DFT results

Crystal & Symmetry & Method & Result & experimental value \\
\hline
ilmenite CdTiO$_{3}$ & R-3 & hybrid DFT (HSE06) & calculated band gap 4.65 eV & CdTiO3 (R-3): band gap 4.03 eV (film, 174.85 nm, UV-Vis transmission) \\
orthorhombic intermetallic ZrCd & Pmma & DFT (r2SCAN) & formation energy from the elements -0.12 eV atom⁻¹ & - \\
hexagonal LiSr$_{2}$CuAs$_{2}$ (lithium strontium copper arsenide) & P-6m2 & r2SCAN+rVV10, averaged at 300 K & avg. m$_{h}$* 0.291 m_e & - \\
monoclinic CsAgCdTe$_{2}$ (cesium silver cadmium telluride) & P2$_{1}$/c & r2SCAN+rVV10 & formation energy from the elements -0.70 eV atom⁻¹ & - \\